{"formula": "triclinic C2H7N3O2", "sg": "P-1", "xc": "DD-r2SCANH", "theoretical lowest direct bandgap [eV]": 7.327}
{"formula": "rhombohedral KTlBa2Br6", "sg": "R3", "xc": "HSE06 hybrid DFT", "theoretical lowest direct bandgap [eV]": 5.245, "median of the optical transition energies [eV]": 8.992}
{"formula": "urea (CH4N2O)", "sg": "P-421m", "case": "at 4 GPa", "experiment": "CH4N2O (P-421m) at ambient pressure: optical gap 6.18 eV (optical data)", "xc": "HISS", "theoretical lowest direct bandgap [eV]": 7.712, "directional harmonic mean hole mass ⟨1/mh*⟩⁻¹ [m_e]": 4.098}
{"formula": "BeCd5Te6", "sg": "P3m1", "case": "on the lattice of BeZn5Te6", "xc": "TASK", "theoretical lowest direct bandgap [eV]": 2.546}
{"formula": "rhombohedral ordered Ca2NCl0.5I0.5", "sg": "R-3m", "xc": "PBE0", "theoretical lowest direct bandgap [eV]": 4.214}
{"formula": "monoclinic NaP3O8", "sg": "C2/m", "case": "-3% uniaxial strain along [001], other dimensions held", "xc": "HSE06 hybrid DFT", "theoretical lowest direct bandgap [eV]": 6.936}
{"formula": "monoclinic ordered KInS1.5Te0.5", "sg": "C2", "case": "+2% biaxial strain in the (010) plane, other dimensions held", "xc": "HSE06 hybrid DFT", "theoretical lowest direct bandgap [eV]": 2.700, "strain energy per atom [meV/atom]": 3.993, "direction-averaged in-plane stress σip (positive for tension) [GPa]": 1.007}
{"formula": "triclinic C28H24N2O4S4", "sg": "P-1", "case": "at 0.5 GPa", "xc": "HSE06+D3(BJ)", "theoretical lowest direct bandgap [eV]": 1.999}
{"formula": "rhombohedral Ge2S3H2", "sg": "R-3", "case": "at 3 GPa", "xc": "HSE06+D3", "theoretical lowest direct bandgap [eV]": 3.443}
{"formula": "orthorhombic ordered Mg0.2Cd0.4Hg0.4Te", "sg": "Imm2", "case": "+1.5% biaxial strain in the (001) plane", "xc": "GW (G0W0@r2SCAN)", "theoretical lowest direct bandgap [eV]": 0.939}
{"formula": "cubic YCoZn4", "sg": "F-43m", "case": "at 10 GPa", "xc": "PBE0", "theoretical lowest direct bandgap [eV]": 1.351}
{"formula": "orthorhombic CS2", "sg": "Cmce", "case": "at 1 GPa", "xc": "DFT-LDA", "theoretical lowest direct bandgap [eV]": 2.128}
{"formula": "CsBiS2", "sg": "R3m", "experiment": "CsBiS2 (β, CsSbS2 type, P21/c): band gap 1.43 eV", "xc": "DD-RSH-CAM", "theoretical lowest direct bandgap [eV]": 2.421}
{"formula": "orthorhombic La4PtO8", "sg": "Cmmm", "xc": "r2SCAN+D3(BJ)-ATM", "theoretical lowest direct bandgap [eV]": 2.520}
{"formula": "orthorhombic YAl2GaN4", "sg": "Cmmm", "case": "on the lattice of ScAl2GaN4", "xc": "HSE06 hybrid DFT", "theoretical lowest direct bandgap [eV]": 3.529}
{"formula": "rhombohedral Sn6H12N3OP", "sg": "R3m", "xc": "HISS+SOC", "theoretical lowest direct bandgap [eV]": 3.764}
{"formula": "monoclinic C6H8N2O2S", "sg": "P21/c", "xc": "HISS", "theoretical lowest direct bandgap [eV]": 4.474}
{"formula": "corundum-type Mg4Ta2O9", "sg": "P-3c1", "case": "+2% biaxial strain in the (11-20) plane", "xc": "HSEsol", "theoretical lowest direct bandgap [eV]": 5.840}
{"formula": "KTlO", "sg": "C2/m", "case": "+1.6% uniaxial strain along [100], other dimensions held", "xc": "GW (G0W0@HSE06)", "theoretical lowest direct bandgap [eV]": 2.963}
{"formula": "tetragonal Au2GaAsSe4", "sg": "I-4", "xc": "HSE06 hybrid DFT", "theoretical lowest direct bandgap [eV]": 1.353, "median of the optical transition energies [eV]": 3.367}
{"formula": "monoclinic In2Ge2S7", "sg": "C2/m", "xc": "HLE17", "remark": "doubtful: the gap is so narrow that the bands may be crossed or inverted", "theoretical lowest direct bandgap [eV]": 0.131}
{"formula": "orthorhombic ordered Mg0.5Cd0.5S0.75Se0.25", "sg": "Pmm2", "xc": "WC", "theoretical lowest direct bandgap [eV]": 1.767}
{"formula": "monoclinic MgHg2STe2", "sg": "Cm", "case": "at 1.5 GPa", "xc": "HSE06 hybrid DFT", "theoretical lowest direct bandgap [eV]": 0.917}
{"formula": "AuTlCl4", "sg": "C2/m", "case": "on the lattice of AuTlBr4", "xc": "PBE0", "theoretical lowest direct bandgap [eV]": 3.563}
{"formula": "monoclinic Pb3SnS4", "sg": "C2/c", "xc": "HSE06 hybrid DFT", "theoretical lowest direct bandgap [eV]": 0.546}
{"formula": "cubic CaGeS2", "sg": "Fd-3m", "xc": "DD-PBE0", "theoretical lowest direct bandgap [eV]": 2.657, "median of the optical transition energies [eV]": 5.052}
{"formula": "Cd3BeS2Te2", "sg": "Pm", "case": "+0.75% biaxial strain in the (001) plane", "xc": "HSE06 hybrid DFT", "theoretical lowest direct bandgap [eV]": 1.286, "directional harmonic mean hole mass ⟨1/mh*⟩⁻¹ [m_e]": 0.314, "strain energy per atom [meV/atom]": 0.714, "direction-averaged in-plane stress σip (positive for tension) [GPa]": 0.700}
{"formula": "low quartz (SiO2)", "experiment": "SiO2 (P42/mnm): optical gap 8.75 eV (single crystal, 290 K, optical absorption threshold)", "xc": "HSE06@PBE", "theoretical lowest direct bandgap [eV]": 7.968}
{"formula": "monoclinic HfZrSnS3Se3", "sg": "Cm", "xc": "r2SCAN+D3(BJ)", "theoretical lowest direct bandgap [eV]": 1.196}
{"formula": "cubic LiTaOsSn", "sg": "F-43m", "xc": "r2SCANh", "theoretical lowest direct bandgap [eV]": 2.249}
{"formula": "C7H4I2Se", "sg": "P21/m", "case": "on the lattice of C7H4Br2Se", "xc": "HSE06+D3(BJ)", "theoretical lowest direct bandgap [eV]": 1.416}
{"formula": "rhombohedral KYIn2Cl6", "sg": "R3", "case": "+3% shear strain between [1-100] and [0001]", "xc": "HSE06 hybrid DFT", "theoretical lowest direct bandgap [eV]": 4.776, "strain energy per atom [meV/atom]": 0.543, "shear stress τ [GPa]": 0.163}